Calculated properties

* PtPd₂Ni₆Ca₃ [R3̄m]: r²SCAN electrons per atom (filled shells, Ni 3d) 8.9, band centre from the Fermi level (filled shells, Ni 3d) -1.63 eV, electrons per atom (filled shells, Pd 4d) 9.5, band centre from the Fermi level (filled shells, Pd 4d) -3.09 eV, electrons per atom (filled shells, Pt 5d) 9.2, band centre from the Fermi level (filled shells, Pt 5d) -3.57 eV
* InZr₂HfB [P4/mmm]: r²SCAN electrons per atom (filled shells, In 5p) 2.6, band centre from the Fermi level (filled shells, In 5p) -2.12 eV, electrons per atom (filled shells, B 2p) 2.6, band centre from the Fermi level (filled shells, B 2p) -2.49 eV
* PaMnGe₂O₈ [I4̄m2]: r2SCAN+U sunlight absorbed by an opaque piece 84 %, daylight through a 10 nm film 91 %, width of hyperbolic range 0.00 eV, mean interband ε2 from 800 to 2500 nm 4.0
* SnAlSr₂S₅ [Cmc2₁]: r²SCAN states at Fermi level with spin-orbit coupling 0.30 per eV per atom
* NiYGe [Pnma]: r²SCAN states at the Fermi level per eV per atom of its element (Y 4d) 0.49, states at the Fermi level per eV per atom of its element (Ni 3d) 0.61, states at the Fermi level per eV per atom of its element (Ge 4s) 0.019, states at the Fermi level per eV per atom of its element (Ge 4p) 0.41
* WBa₃N₄ [Pmn2₁]: r²SCAN mean Bader charge (Ba) 1.41 e, mean Bader charge (W) 2.35 e, mean Bader charge (N) -1.65 e
* BPS4 [I222]: HSE computed band gap 3.09 eV; vs experiment: BPS4 (alloy, Ibam): band gap = 3.3 eV (UV-vis-NIR spectroscopy)
* KNaCuP2O7 [P21/c]: r2SCAN+U formation energy -2.28 eV/atom